LiNb3O8 (space group Cmcm) by DFT-HSE06 → theoretical minimum direct band gap 4.20 eV, theoretical band gap including spin-orbit coupling 4.15 eV [lab value: LiNb3O8 (P21/c): band gap 3.76 eV (powder, diffuse reflectance)]
NaHF2 (space group R-3m) by DFT-HSE06 → theoretical minimum direct band gap 9.22 eV, theoretical band gap including spin-orbit coupling 9.20 eV
Cs2Pb(SO4)2 (space group R-3m) by DFT-HSE06 → theoretical minimum direct band gap 5.98 eV, theoretical band gap including spin-orbit coupling 5.02 eV, theoretical direct gap Eg,dir with spin-orbit coupling included 5.27 eV
KNaOsF6 (space group P312) by DFT-HSE06 → theoretical minimum direct band gap 2.34 eV